At the PBE+D3(BJ) level, SiAsCl in Ima2 (pressure: 1 GPa) shows a lattice constant a of 5.679 Å, a lattice constant b of 9.219 Å, a lattice constant c of 5.704 Å, a density of 3.080 g/cm³, a mean distance to the nearest neighbour of 2.292 Å and a shortest distance from Cl to its first shell of neighbours of 2.348 Å. According to WC, half-Heusler niobium iron antimonide has a volume of 17.0 Å³ per atom. According to DFT-PBE, a two-dimensional crystal of SnSSe (biaxially strained in plane by -0.8%) (remark: doubtful) has an electron affinity of 5.63 eV. According to DFT-PBE, a two-dimensional crystal of BiSbSeTe₂ has a lattice constant a of 4.284 Å, a lattice constant b of 7.422 Å, a mean distance to the nearest neighbour of 2.972 Å and a height between the outermost atoms of 7.530 Å. According to DFT-HSE06, NaCrSe₂ in R-3m has a net moment of 0.75 μB per atom. As measured, NaCrSe2 (R-3m) has a saturation moment per atom of 0.75 μB (single crystal, in a saturating field, 2 K, SQUID magnetometry). At the DFT-PBE level, Li₂VTaO₆ in R3 shows a density of 5.236 g/cm³, a mean distance to the nearest neighbour of 1.874 Å, a lattice constant a of 5.106 Å, a lattice constant c of 14.40 Å and a mean distance from the V site to its 6 nearest neighbours of 1.932 Å. At the DFT (LDA) level, Ba₂ZrS₄ in I4/mmm (+1% equibiaxial strain in (001)) shows a lowest optical phonon at the zone centre (negative if imaginary) of -40.30 cm⁻¹. According to LDA (VWN), K in R-3m (remark: doubtful: it includes the strain energy of another functional's geometry) has an energy relative to the bcc structure of -3.14 meV/atom.